Within MACE-MPA-0 (machine-learned potential), rhombohedral ordered Hg0.2Zn0.8S (space group R3m, #160) (+0.5% [1-100] uniaxial strain) is found to have an average volume per atom of 21.5 Å³/atom.
Zr4AlN3 (space group P63/mmc) (at 2.5 GPa) was studied in PET-OMAD-S (machine-learned potential), where its average volume per atom equals 13.7 Å³/atom.
SnTi2O6 (space group C2) (+0.5% biaxial strain in the (001) plane) was studied in rigid-ion Morse (force field) (remark: doubtful: this method may have relaxed the cell to another structure than the given one), where its average volume per atom equals 20.8 Å³/atom.
cubic TbFe4Sb12 (space group Im-3, #204) was studied in DFT-PBE, where its average volume per atom equals 22.7 Å³/atom.
rhombohedral ordered In0.6Ga0.4P (space group R3m, #160) (+0.75% [11-20] uniaxial strain) was studied in PET-OMat-S (machine-learned potential), where its average volume per atom equals 24.3 Å³/atom.
tetragonal ordered BaZr0.5Ti0.5O3 (space group P4/mmm, #123) (relaxed from a Pmm2 structure) was studied in rigid-ion Morse (force field), where its average volume per atom equals 13.8 Å³/atom.
Cd5Pb3Te8 (space group Cm) was studied in DFT-PBE, where its average volume per atom equals 37.4 Å³/atom.
wurtzite CdSe (space group P63mc, #186) (+1% [0001] uniaxial strain) was studied in PET-OMAD-S+D3(BJ) (machine-learned potential), where its average volume per atom equals 27.3 Å³/atom. When unstrained CdSe (P63mc) is measured, the volume is 28.05 Å³/atom (diffraction).
orthorhombic HfCrN2 (space group Imm2, #44) was studied in DFT-PBE, where its average volume per atom equals 10.6 Å³/atom.
Within DFT-PBEsol, orthorhombic Ni5AuZn6 (space group Pmmm, #47) (-1% [100] uniaxial strain) is found to have an average volume per atom of 12.1 Å³/atom.
Within MACE-MPA-0 (machine-learned potential), cubic ordered Zn0.5Cd0.5Rh2O4 (space group F-43m, #216) is found to have an average volume per atom of 12.1 Å³/atom.
Within MACE-MPA-0 (machine-learned potential), Pb2HfTiO6 (space group Imm2) is found to have an average volume per atom of 13.8 Å³/atom.
Within DFT-r2SCAN, monoclinic HfTa3C4 (space group C2/m, #12) is found to have an average volume per atom of 11.4 Å³/atom.
211 MAX phase V2AlC (+3% [0001] uniaxial strain) was studied in DFT-PBEsol, where its average volume per atom equals 11.9 Å³/atom.
Within DFT-PBEsol, orthorhombic K2PO3F (space group Pnma, #62) (+2.4% [100] uniaxial strain) is found to have an average volume per atom of 16.4 Å³/atom. As measured, unstrained K2PO3F (Pnma) has a volume of 16.29 Å³/atom (diffraction).
Within RPBE, cubic antiperovskite Na3OI (+2.4% (001) biaxial strain) is found to have an average volume per atom of 23.4 Å³/atom.